Computed values

zircon (ZrSiO4), +1.5% biaxial strain parallel to (001), zero out-of-plane strain by PET-OMat-S (machine-learned potential) -> ΔE vs. the undeformed cell 6.355 meV/atom, average in-plane stress (tensile positive) 5.766 GPa
lanthanum sesquicarbide (La2C3) (I-43d), +1.6% biaxial strain parallel to (001), zero out-of-plane strain by r2SCAN -> electronic density of states near the Fermi level (within about 0.4 eV) 0.619 states/eV per atom
AlP (P63mc), on the lattice of AlAs by GW (G0W0 from PBEsol) -> computed E_gap 2.78 eV; vs observed: unstrained AlP (F-43m): band gap 2.45 eV (300 K, indirect)
vacancy-ordered double perovskite Rb2SnCl6 (Fm-3m) by PBEsol -> polycrystalline Poisson's ratio ν (Hill average) 0.272, polycrystalline longitudinal sound velocity 2.628 km s⁻¹, vt (polycrystal) 1.471 km s⁻¹, Debye temperature from elastic wave velocities 159.5 K
simple cubic bismuth by rSCAN -> electronic density of states near the Fermi level (within about 0.2 eV) 0.541 states/eV per atom
Ca4In5Ni19 (Pm) by PBE -> cell parameter a 8.199 angstrom, unit-cell parameter b 4.890 angstrom, lattice parameter c 10.41 angstrom, angle β between the conventional lattice vectors a and c 90.20 deg
CoMnNiPd (Pmmm) by MACE-MPA-0 (machine-learned potential) (remark: without LO-TO splitting) -> highest optical phonon frequency at Γ 229 cm^-1
S2Te2WZr (P-6m2), in the WReS2Te2 lattice by LDA -> electronic density of states near the Fermi level (within about 0.2 eV) 0.671 states/eV per atom
HfO8TaTi2 (Pmmm), under biaxial strain of +1% in the (001) plane by CHGNet 0.3.0 (machine-learned potential) -> ΔE vs. the undeformed cell 3.262 meV/atom, average in-plane stress (tensile positive) 4.333 GPa
CaZn5 (P6/mmm) by SevenNet-0 (machine-learned potential) -> atomic volume 17.9 Å^3/atom
TiNbO4 (I-4m2) by HSE03 -> maximum local spin moment 0.478 μB
spinel cadmium aluminum selenide by SevenNet-l3i5 (machine-learned potential) -> atomic volume 23.5 Å^3/atom; vs observed: CdAl2Se4 (I-4): volume 25.20 Å³/atom (diffraction)
CsKHCl (P4mm) by SevenNet-l3i5 (machine-learned potential) -> G_Hill 8.04 GPa, Young's modulus E in the Hill approximation 20.57 GPa, C11 29.68 GPa, C12 13.56 GPa, C13 8.55 GPa, C33 22.27 GPa
berlinite aluminum orthophosphate (P3121), under biaxial strain of +2% in the (0001) plane by PET-MAD-S 1.6+D3(BJ) (machine-learned potential) -> atomic volume 13.1 Å^3/atom; vs observed: unstrained AlPO4 (P3221): volume 12.88 Å³/atom (298 K, diffraction)
BaCaTi2O6 (Fm-3m), -1.5% biaxial strain in the (111) plane by r²SCAN+SOC -> atomic volume 11.9 Å^3/atom
AlNO4 (P3121) by PBE0@PBE -> computed E_gap 8.63 eV
HfZrC2 (P4/mmm) by LDA -> lowest zone-centre optic mode frequency (negative when imaginary) 188.9 cm^-1
AlB3N3Sb (Pmm2) by PBE+D3(BJ) -> ΔHf -0.14 eV/atom
wurtzite InN (P63mc) by PBE -> atomic volume 16.3 Å^3/atom; vs observed: volume 15.39 Å³/atom (diffraction)
HfMo2ScW2 (Imm2) by PET-MAD-S 1.6 (machine-learned potential) -> ΔHf -0.09 eV/atom
CHfN2Ta2 (P3m1) by SevenNet-0 (machine-learned potential) -> bulk elastic modulus 301 GPa
C2HfTa (R-3m) by PBE -> electronic density of states near the Fermi level (within about 0.2 eV) 0.289 states/eV per atom, ⟨vF⟩ 7.340 10⁵ m/s
wurtzite BeS (P63mc) by LDA -> G_Hill 69.64 GPa, Young's modulus E in the Hill approximation 170.9 GPa, C11 204.2 GPa, C12 62.43 GPa, C13 42.60 GPa
MgS2Sn, two-dimensional crystal, uniaxially strained by +1% along a shortest lattice vector by GLLB-SC (remark: doubtful) -> electron effective mass 0.31 m0
Br2H2K2Sr (P4/mmm), at 4 GPa by HSE06@PBE -> computed E_gap 3.85 eV
Al2GaInN4 (P-42m), uniaxial [100] strain of -1% by PET-OMat-S (machine-learned potential) -> ΔE vs. the undeformed cell 0.577 meV/atom, uniaxial tensile stress (negative in compression) -1.568 GPa
indium oxychloride (InOCl), two-dimensional crystal by optB88-vdW -> ionization potential 7.89 eV
PdSiC (F-43m), on the lattice of NiSiC by PBEsol -> electronic density of states near the Fermi level (within about 0.2 eV) 0.327 states/eV per atom, ⟨vF⟩ 5.311 10⁵ m/s
diarsenic pentoxide (As2O5) (Fdd2) by MACE-MPA-0 (machine-learned potential) -> atomic volume 16.8 Å^3/atom; vs observed: As2O5 (P212121): volume 12.07 Å³/atom (diffraction)
Hf2ZrO6 (P-3m1), at 2.5 GPa by optB88-vdW -> computed Eg^dir 3.760 eV
WS2, sheet, -1.5% uniaxial strain in its plane, at right angles to a shortest lattice vector by PBEsol -> ΔE vs. the undeformed cell 2.980 meV/atom, uniaxial stress as force per unit width (positive for tension) -2.201 N/m
Li8S3O (Pm-3m), +0.75% biaxial strain in the (001) plane by PBE0@PBE -> computed E_gap 4.70 eV